Co1 F1 O3 Sr2 [No. 107] by r2SCAN+rVV10 -> computed bandgap energy 0.70 eV
Cs2 P2 Pt1 [No. 63] by HSE06 -> computed lowest direct bandgap 1.90 eV
(C6H2O2Cl2)(Cl2) [No. 2] by r2SCAN+D4 -> formation energy -0.21 eV atom⁻¹
Al1 Sc1 Zn1 [No. 74] by r²SCAN -> shear modulus of elasticity 65 GPa, E-modulus 159 GPa
Sr3MoO6 [R-3] by GGA-PBEsol -> volume per atom 15.6 Å³ per atom
Li3Mn2Fe3O8 [P2] by r²SCAN -> volume per atom 9.2 Å³ per atom
FeW2ReCl12 [P-31m] by r2SCAN+U+rVV10 (remark: the magnetic order is undecided) -> highest magnetic moment on any atom 3.64 Bohr magnetons, magnetization 0.00 T, E(lowest non-FM order) − E(FM) -56 meV per magnetic atom
Li7 N1 O1 S1 [No. 107] by r2SCAN+rVV10 -> net magnetization 0.00 Bohr magnetons per atom
Rb2Hg2PdCl8 [C2/m] by HSEsol -> volume per atom 27.8 Å³ per atom [lab value: volume = 27.85 Å³/atom (diffraction)]
Rh3IrBiSb3 [Pm] by r²SCAN -> net magnetization 0.00 Bohr magnetons per atom
Co1 Hf1 V1 [No. 63] by r²SCAN -> net magnetization 0.00 Bohr magnetons per atom
Rb2Ag2SnSe4 [Ibam] by r2SCAN+rVV10 -> mass density 5.26 g/cm^3, cohesive energy (E_coh) 3.24 eV atom⁻¹
BaPdPo [P63/mmc] by HSE06 -> computed bandgap energy 0.00 eV
Ag1 F3 Mn1 [No. 167], start: r²SCAN by spin-polarised G0W0 from r2SCAN (with PBE+U's spin-orbit coupling added) -> r2SCAN+G0W0 band gap with SOC 3.40 eV, exchange splitting of the conduction band edge from G0W0 on top of r2SCAN including spin-orbit coupling 0.00 eV
Bi1 O4 Rb3 [No. 13] by r²SCAN -> volume per atom 19.5 Å³ per atom
Cu2 K1 Se4 V1 [No. 28] by r2SCAN+rVV10 -> volume per atom 25.8 Å³ per atom [lab value: Cu2 K1 Se4 V1 (Ama2): volume = 24.37 Å³/atom (293 K, diffraction)]
Ca2Pb (dicalcium plumbide) [No. 62] by r²SCAN -> volume per atom 32.6 Å³ per atom
Ir2 P3 Rh1 Th3 [No. 194] by r²SCAN -> mass density 11.85 g/cm^3, energy above the lowest-energy combination of other phases 8 meV per atom, cohesive energy (E_coh) 6.70 eV atom⁻¹, D(E_F) 0.37 per eV per atom
Ca1 F6 Ir1 [No. 148] by r²SCAN -> computed bandgap energy 0.47 eV
Cs2LuInBr6 [P21/c] by HSE06 -> computed lowest direct bandgap 3.88 eV
tetragonal RbCrF3 perovskite [I4/mcm] by r2SCAN+U+rVV10 -> volume per atom 15.0 Å³ per atom
Ga3 Ni2 [No. 164] by r²SCAN -> shear modulus of elasticity 76.8 GPa, E-modulus 196 GPa
F8 Fe1 Ge1 [No. 31] by r2SCAN+U+rVV10 -> computed bandgap energy 1.27 eV
Cl1 Cs2 F5 In2 [No. 107] by r2SCAN+rVV10 -> net magnetization 0.00 Bohr magnetons per atom